Calculated properties

orthorhombic molybdenum monoboride | r²SCAN | bulk modulus 324 GPa [experiment: MoB (I41/amd): bulk modulus 311 GPa (powder, angle-dispersive X-ray diffraction in a diamond anvil cell)]
Sr3Co2O5Br2 in Cmce | r²SCAN+U+rVV10 | bulk modulus 53 GPa
BiNiO2F in P4mm | r²SCAN+rVV10 | bulk modulus 96 GPa
FeCoAl2 in P4/mmm | r²SCAN | bulk modulus 153 GPa
Fr3RbPt2BiSb3 in Pm | r²SCAN+rVV10 | bulk modulus 18 GPa
FeF4 in Fdd2 | r²SCAN+U | bulk modulus 33 GPa
Mn3CuPo4 in I-42m | r²SCAN | bulk modulus 40 GPa
Mg3V2O5 in C2/m | r²SCAN+U | bulk modulus 174 GPa